DFT results

1. Zn4TeSSe2 (space group #156), 3 + 3 superlattice: DFT-LDA electron effective mass 0.11 electron masses
2. PbSnSSe (space group #123): r2SCAN+rVV10 (remark: doubtful: it includes the strain energy of another functional's geometry) formation energy -0.56 eV per atom
3. Cu3Se2 (space group P4mm): GGA-PBEsol formation energy -0.11 eV per atom; vs experiment: Cu3Se2 (P-421m): formation enthalpy -0.1961 eV/atom (powder, 298.15 K, EMF)
4. ordered Ge0.5Sn0.5O2 (space group #11): MACE-MPA-0 (machine-learned potential) (remark: doubtful) volume 12.6 Å³ per atom